According to r2SCAN, Ru2Ge (P63/mmc) (at 4.5 GPa) has a net spin moment of 0.42 μ_B/atom. At the PET-MAD-S 1.6 (machine-learned potential) level, Na2O (Pn-3m) shows a volume per atom of 20.5 Å3/atom. When Na2O (Fm-3m) is measured, the volume is 14.25 Å³/atom (diffraction). At the LDA level, Zn3S2Te (P3m1) shows a GH of 31.83 GPa, a VRH Young's modulus of 83.07 GPa, an elastic modulus C11 of 120.2 GPa, an elastic modulus C12 of 47.15 GPa and an elastic modulus C13 of 42.22 GPa. According to PBEsol, orthorhombic PtSi (Pnma) (remark: doubtful: it includes the strain energy of another functional's geometry) has a formation energy per atom of -0.71 eV/atom. Measurements on it find a formation enthalpy of -120 kJ/mol (298.15 K). At the vdW-DF level, Pd3Fe (Pmmn) shows an electronic density of states near the Fermi level (within about 0.2 eV) of 0.613 states/eV per atom, a near-EF spin polarization of -53.71 % and a highest spin moment of any atom of 3.318 Bohr magnetons. Measurements on Pd3Fe (Cu3Au type, Pm-3m) find an ordered moment of 2.73 μB (for Fe, 300 K, neutron diffraction and magnetization). According to WC, ScBiO3 (P63/mmc) has a computed min. direct gap of 1.871 eV. According to MACE-MPA-0 (machine-learned potential), AlHf (Imma) has an E − E(P-6m2 ordering) of -108.8 meV per atom. At the PBE+U level, Ni3AgF7 (Imma) shows a cell parameter a of 6.956 Å, a unit-cell parameter b of 10.69 Å and a cell parameter along the c axis of 7.315 Å. According to PBEsol, NbFeCaSrO6 (F-43m) (remark: doubtful: the run may have ended in a false, metastable or unconverged electronic or spin state) has an electronic density of states near the Fermi level (within about 0.2 eV) of 0.405 states/eV per atom, a near-EF spin polarization of -16.17 % and a highest spin moment of any atom of 2.867 Bohr magnetons. At the PBEsol+D3(BJ) level, cuprite Cu2O (3 GPa) shows a volume per atom of 12.2 Å3/atom. Experiment gives Cu2O (Pn-3m) at ambient pressure a volume of 12.96 Å³/atom (diffraction). According to PBEsol, Mg3Sb2P4 (P-43m) (under biaxial strain of +1.2% in the (001) plane) has an electronic density of states near the Fermi level (within about 0.2 eV) of 0.226 states/eV per atom, an E(ε) − E(0) of 1.265 meV per atom and a mean in-plane stress σ∥ (positive = tensile) of 0.718 GPa. At the BLYP level, La2MgGe2 (P4/mbm) (with the lattice vectors of MgY2Ge2) shows a computed Eg of 0.00 eV. According to PET-OMAD-S (machine-learned potential), Ge8Se3Te5 (Cm) has a bulk modulus B0 of 41 GPa. According to revPBE, zinc-blende NbN has a formation energy per atom of -0.80 eV/atom. In experiments on NbN (ε, hexagonal, P63/mmc), the formation enthalpy is -234 kJ/mol. At the r2SCANh level, Al5GaP3As3 (P3m1) (4 GPa) shows a computed min. direct gap of 2.726 eV. According to LDA, ordered Ge0.75Si1.25C (P3m1) (3 GPa) (remark: doubtful: the k-mesh, or the interpolation on it, may be too coarse) has a volume per atom of 13.4 Å3/atom. According to SevenNet-0 (machine-learned potential), NbTaO5 (Pmm2) (under biaxial strain of -2% in the (100) plane) has a volume per atom of 14.1 Å3/atom. At the r2SCAN level, RhCoAgF6 (P4_2nm) shows a net spin moment of 0.33 μ_B/atom. At the PBE level, In2Na2GeS6 (Cc) (+1.5% axial strain in the [100] direction) shows a computed min. direct gap of 2.214 eV. In experiments on unstrained In2Na2GeS6 (Cc), the band gap is 3.17 eV (powder, 298 K, UV-vis diffuse reflectance). At the PBE level, Al2AsSb (P-4m2) shows a transverse elastic wave velocity in the polycrystal of 2.921 km s⁻¹ and an elastic Debye temperature θD of 323.0 K. According to PBE, Fe2Tb3Si7 (Cmmm) has a volume per atom of 16.9 Å3/atom. At the PBEsol level, GaYN2 (R-3m) shows an elastic modulus C13 of 100.0 GPa, an elastic modulus C33 of 344.6 GPa, an elastic modulus C44 of 61.72 GPa, a Poisson's ratio (Voigt–Reuss–Hill average) of 0.387, a longitudinal wave velocity of the polycrystalline aggregate of 6.134 km s⁻¹ and a transverse elastic wave velocity in the polycrystal of 2.634 km s⁻¹. At the WC level, BaTeO3 (P2_1/m) shows a computed Eg of 2.58 eV. Experimentally, it has a band gap of 3.7 eV (powder, diffuse reflectance). At the WC level, Ta2NiBa3O9 (P-3m1) (remark: doubtful) shows a harmonic average of the effective mass of holes over crystal directions of 3.986 m_e.